Simulation summary

| compound | symmetry | case | method | cell volume per atom [A^3/atom] | experiment |
|---|---|---|---|---|---|
| CdSnS3 | Pnma | - | r2SCAN | 22 | - |
| Rb₂Ag₂SeTe | P-6m2, #187 | -1% biaxial strain in the (10-10) plane | PET-MAD-S 1.6 (machine-learned potential) | 32 | - |
| IrRuCuAl | F-43m, #216 | - | N12 | 13 | - |
| pyrite-type SnO2 | Pa-3 | +0.5% uniaxial strain along [111] | HSE06 | 11 | unstrained SnO2 (P42/mnm): volume = 11.91 Å³/atom (diffraction) |